DFT results

Q: What does r2SCAN give for PtPd$_{2}$NiSi$_{4}$ (No. 6)?
A: The V/N is 14.2 Å³/atom.

Q: What does SevenNet-0 (machine-learned potential) give for Pb$_{2}$HfSnO$_{6}$ (No. 83)?
A: The G$_{Hill}$ is 77.54 GPa, the isotropic Young's modulus in the Voigt–Reuss–Hill (VRH) scheme is 199.7 GPa, the single-crystal elastic constant C11 is 235.2 GPa, the single-crystal elastic constant C12 is 105.4 GPa, the single-crystal elastic constant C13 is 109.8 GPa and the single-crystal elastic constant C33 is 302.6 GPa.

Q: What does r2SCAN give for ordered GaP$_{0.2}$As$_{0.8}$ (No. 160)?
A: The formation energy from the elements is -0.46 eV atom⁻¹.

As measured, Ni3Al (Pm-3m) has a shear modulus of 77 GPa (γ', polycrystalline average), a Young's modulus of 203.1 GPa (cubic L12, ceramic, 300 K), a C11 of 223 GPa (L1_2, single crystal, 298 K), a C12 of 149 GPa (L1_2, extrapolated to 0 K) and a C44 of 124 GPa (single crystal).
Task: estimate the MACE-MPA-0 (machine-learned potential) result for gamma′-Ni$_{3}$Al.
Answer: G$_{Hill}$ 75.22 GPa, isotropic Young's modulus in the Voigt–Reuss–Hill (VRH) scheme 195.2 GPa, single-crystal elastic constant C11 207.8 GPa, single-crystal elastic constant C12 136.8 GPa and single-crystal elastic constant C44 123.7 GPa

Q: What does AM05 give for LiTa2O5 (Cmcm)?
A: The near-Fermi-level density of states (DOS, window half-width ≈ 0.4 eV) is 0.107 states/eV per atom.

In the lab, LiGaO2 (Pna21) shows a band gap of 5.6 eV (powder, optical band gap).
Task: estimate the LDA result for LiGaO$_{2}$ (No. 156).
Answer: calculated band-gap energy 0.63 eV

Task: estimate the PBEsol result for a sheet of VOBrI.
Answer: maximum local spin moment 0.726 μ_B

Q: What does PBE give for CdZn2S2Se (P3m1)?
A: The calculated E$_{g}$^dir is 0.754 eV.

Q: What does PET-OMat-S (machine-learned potential) give for TiNbO$_{4}$ (No. 65) ([001] axis strained uniaxially by +1%)?
A: The V/N is 11.5 Å³/atom.

Q: What does PBE give for Sr$_{2}$TiMnO$_{6}$ (No. 123) (remark: not the ground state; doubtful: it includes the strain energy of another functional's geometry)?
A: The formation energy from the elements is -2.63 eV atom⁻¹.

In experiments on unstrained Ca2PI (R-3m), a = 4.31 Å.
Q: What does PBE give for Ca2PI (R-3m) (+1.2% uniaxial strain along [11-20])?
A: The unit cell dimension a is 4.314 Å, the c lattice constant is 22.38 Å, the crystal density is 3.264 g/cm^3, the average nearest-neighbour interatomic distance is 2.992 Å, the shortest Ca–neighbor distance in the first coordination shell is 2.856 Å and the d$_{max}$ from Ca to its first coordination shell is 2.872 Å.

Task: estimate the PBEsol result for IrCS$_{4}$ (No. 14) ([100] axis strained uniaxially by -0.75%).
Answer: d$_{max}$ from C to its first coordination shell 1.572 Å and mean strain normal to the load axis 0.078 %

In experiments on As (R-3m), the bulk modulus is 59 GPa.
Q: What does r²SCAN+rVV10 give for As (No. 64) (remark: doubtful: it relaxed to a cell whose proportions differ from the given one's by over 8%)?
A: The compression modulus is 32 GPa.

Task: estimate the PBE0@PBE result for CaCN$_{2}$ (No. 166) (-1% biaxial strain parallel to (0001)).
Answer: calculated E$_{g}$^dir 6.461 eV

When unstrained CdGa2S4 (I-4) is measured, the electron mass is 0.19 m_e (single crystal, in the basal plane, 10 K, analysis of measured exciton spectra).
Q: What does PBEsol give for CdGa2S4 (Fd-3m) (-2.4% uniaxial strain along [001])?
A: The effective mass of electrons is 0.49 m0.

Task: estimate the rev-vdW-DF2 result for an atomically thin sheet of Hf$_{2}$ZrS$_{6}$.
Answer: CBM depth below vacuum 5.39 eV

Task: estimate the MACE-MPA-0+D3(BJ) (machine-learned potential) result for SnGeO3 (R32).
Answer: frequency of the lowest Γ-point optical mode (negative values denote imaginary frequencies) 26.82 1/cm

Experiment gives NiO (R-3m) an ordered moment of 2 μB (rhombohedral, for Ni, neutron diffraction).
Task: estimate the revTPSS result for NiO (No. 166).
Answer: maximum local spin moment 1.417 μ_B

Task: estimate the PBE result for ZrTiPtSe6 (R3).
Answer: calculated band-gap energy 0.28 eV

Task: estimate the PW91 result for ordered Nb$_{0.5}$Ta$_{0.5}$ (No. 166) (using the NbMo cell parameters).
Answer: calculated band-gap energy 0.00 eV

Task: estimate the PET-OMAD-S (machine-learned potential) result for ordered Sn$_{0.1}$Si$_{0.4}$Ge$_{0.5}$ (No. 44).
Answer: Debye temperature derived from elastic moduli 346.1 K

Task: estimate the PBEsol result for B1 YSe.
Answer: near-Fermi-level density of states (DOS, window half-width ≈ 0.2 eV) 0.482 states/eV per atom and Fermi-surface average of v$_{F}$ 8.736 10⁵ m/s

Task: estimate the HSE06 result for Sn$_{2}$OF$_{5}$ (No. 12).
Answer: calculated band-gap energy 2.97 eV

Task: estimate the PBEsol result for ordered Sc$_{0.6}$Al$_{0.4}$N (No. 12) ([100] axis strained uniaxially by +1.5%).
Answer: V/N 10.2 Å³/atom